First-principles data

formula, symmetry, system, functional, remark, result, experimental value
trigonal Zn₃S₂Se, No. 156, +1.5% (0001) biaxial strain, HSE06@PBE, -, calculated E_g (direct) 2.472 eV, -
hexagonal Ge₃Si, No. 187, -, DFT-r2SCAN, without LO-TO splitting, ω_max(Γ) 407 cm-1, -
delta-WN, No. 187, -1.2% (0001) biaxial strain, optB88-vdW, -, atomic volume 10.2 Å³/atom, unstrained WN (P-6m2): volume = 10.23 Å³/atom (diffraction)
AuCu3In4, P3m1, -, MACE-MPA-0 (machine-learned potential), -, formation energy 0.11 eV/atom, -
kesterite Cu₂ZnSnSe₄, -, +2% (001) biaxial strain, DFT-PBE, -, atomic volume 24.4 Å³/atom, unstrained Cu2ZnSnSe4 (I-42m): volume = 22.93 Å³/atom (diffraction)
In3NTe3, P-62m, -, DFT-PBE, -, lowest Γ-point phonon frequency excluding acoustic modes (imaginary reported as negative) -82.76 cm-1, -
CdSe, F-43m, on the lattice of CdS, Stillinger-Weber (force field), without LO-TO splitting, ω_max(Γ) 285 cm-1, "unstrained CdSe (zincblende, F-43m): zone-centre TO phonon = 169 cm⁻¹ (300 K)"
Pb3Si5, Pmm2, +2% biaxial strain in the (001) plane, PET-OMat-S (machine-learned potential), -, atomic volume 27.9 Å³/atom, -
tetragonal Pb₂ZrTiO₆, No. 123, -, DFT-PBEsol, -, a-axis lattice constant 5.685 Å; unit-cell edge length c 4.060 Å; theoretical density 8.220 g cm⁻³; average nearest-neighbor distance 2.149 Å, -
orthorhombic Ca₂SrTi₃O₉, No. 38, -4.5% [100] uniaxial strain, DFT-PBE, -, calculated E_g (direct) 2.871 eV, -
rhombohedral NbMn, No. 166, -, DFT-r2SCAN, -, mean density of states in a window of roughly ±0.2 eV centred on E_F 0.856 states/eV per atom; Fermi-surface average of v_F 4.958 10⁵ m/s, -
cubic CuAuNiGa, No. 216, -, revPBE, -, calculated band gap 0.00 eV, -